* trigonal HfP<sub>2</sub>O<sub>6</sub>F<sub>2</sub> (space group P-3m1): r2SCAN+D3(BJ) calculated band gap 5.5 eV
* monoclinic Pb<sub>3</sub>Sn<sub>2</sub>S<sub>2</sub>Te<sub>3</sub>(010) surface (space group Cm), film 4.4 angstroms in thickness: HSE06 hybrid DFT calculated band gap 1.7 eV
* trigonal ordered InTe<sub>0.5</sub>Se<sub>0.5</sub> (space group P-3m1): rev-vdW-DF2 (remark: doubtful: the gap is so narrow that the bands may be crossed or inverted) calculated band gap 0.0 eV
* tetragonal Hf-Ti-Cu compound HfTiCu(100) surface (space group P4/nmm), film 7.6 angstroms in thickness: HSE06 hybrid DFT calculated band gap 0.0 eV
* monoclinic ScSbSe<sub>3</sub> (space group P2<sub>1</sub>/m): HSE06+D3 calculated band gap 1.2 eV
* AlCl3 (space group R-3), sheet, 1 layer: HSE06+D3 calculated band gap 7.1 eV
* orthorhombic ordered Ga<sub>0.6</sub>Al<sub>0.4</sub>P (space group Imm2): HSE06 hybrid DFT calculated band gap 2.3 eV
* monoclinic PbSnSe<sub>2</sub> (lead tin selenide) (space group P2<sub>1</sub>/m): HSE06 hybrid DFT calculated band gap 0.9 eV
* tetragonal Rh-Pt compound Rh<sub>8</sub>Pt(100) surface (space group I4/mmm), film 8.1 angstroms in thickness: HSE06 hybrid DFT calculated band gap 0.0 eV
* LiTiTe2 (space group P-3m1), (10-10) surface, 10.1 Å film: DFT (PBEsol) calculated band gap 0.0 eV
* hexagonal Sc-Co-Ga compound Sc<sub>2</sub>Co<sub>3</sub>Ga(10-10) surface (space group P6<sub>3</sub>/mmc), film 12.9 angstroms in thickness: HSE06 hybrid DFT calculated band gap 0.0 eV
* monoclinic LaMoN<sub>3</sub> (lanthanum molybdenum nitride) (space group P2<sub>1</sub>/m): HSE06 hybrid DFT calculated band gap 2.4 eV
* rhombohedral LaAuSTe (space group R-3m), free-standing 2D crystal, 1-layer: HSE12s (remark: doubtful) calculated band gap 0.5 eV
* CaMgAg2Au3 (space group C2): r2SCAN meta-GGA calculated band gap 0.0 eV
* monoclinic Y<sub>3</sub>ScAl<sub>2</sub>N<sub>6</sub> (yttrium scandium aluminum nitride) (space group C2/m): DD-r2SCANH calculated band gap 1.9 eV
* tetragonal Ru<sub>2</sub>CuO<sub>6</sub> (ruthenium copper oxide) (space group P4<sub>2</sub>/mnm), (100) surface plane, film 9.0 angstroms in thickness: HSE06 hybrid DFT (remark: doubtful) calculated band gap 0.2 eV
* potassium permanganate, (001) surface slab, roughly 11 Å in thickness, outermost O sites occupied by S: HSE06 hybrid DFT calculated band gap 1.5 eV
* monoclinic Mn<sub>2</sub>VS<sub>4</sub> (manganese vanadium sulfide) (space group C2/m), (001) surface plane, film 10.4 angstroms in thickness: HSE06 hybrid DFT calculated band gap 0.0 eV
* Zr4N, (110) film, about 11 Å thick, with Hf for the outermost Zr: DFT (PBEsol) calculated band gap 0.0 eV
* tetragonal Co-Ni compound CoNi<sub>4</sub> (space group I4/m): HSE06 hybrid DFT calculated band gap 0.0 eV
* CaAu2Al (space group R-3m): r2SCAN meta-GGA calculated band gap 0.0 eV
* Sr2OsH6 (space group Fm-3m), (110) surface, 5.3 Å film: HSE06 hybrid DFT calculated band gap 2.8 eV
* tetragonal Cu<sub>2</sub>ZnI<sub>4</sub> (copper zinc iodide) (space group I-42m), (101) surface plane, film 15.9 angstroms in thickness: sX-LDA calculated band gap 3.4 eV; vs experiment: Cu2ZnI4 (I-42m): band gap 3.1 eV (film, optical absorption)
* tetragonal La<sub>3</sub>Fe<sub>2</sub>B<sub>2</sub>N<sub>3</sub>(100) surface (space group I4/mmm), film 7.3 angstroms in thickness: DFT-LDA calculated band gap 0.0 eV
* hexagonal ScSe (scandium selenide) (space group P-6m2): rev-vdW-DF2 calculated band gap 0.0 eV
* Ca-Mg-Al compound Ca<sub>3</sub>Mg<sub>2</sub>Al, (110) surface slab, ~11 Å thick, outermost Ca replaced by La: HSE06 hybrid DFT calculated band gap 0.0 eV
* cubic rubidium potassium phosphide (RbK2P) (space group Fm-3m), (110) surface plane, thickness t = 14.0 Å: HISS calculated band gap 0.9 eV
* Sc5In2Al (space group I4/mmm), (100) surface, 11.1 Å film: DFT (PBEsol) calculated band gap 0.0 eV
* rhombohedral Ti-Ta-Mo compound Ti<sub>2</sub>TaMo<sub>2</sub>(0001) surface (space group R-3m), film 9.2 angstroms in thickness: HSE06 hybrid DFT calculated band gap 0.0 eV
* monoclinic ZrSnSe<sub>4</sub> (zirconium tin selenide) (space group P2<sub>1</sub>/m): optB86b-vdW calculated band gap 0.6 eV
* Mg<sub>5</sub>CdS<sub>6</sub> (magnesium cadmium sulfide), (010) surface slab, ≈11-Å-thick layer, film plane {110} in the underlying cubic frame, outermost S exchanged for Se: HSE12s calculated band gap 1.8 eV
* tetragonal Ti-Cu-Ga compound Ti<sub>3</sub>Cu<sub>2</sub>Ga(110) surface (space group P4/mmm), film 3.9 angstroms in thickness: HSE06 hybrid DFT calculated band gap 0.0 eV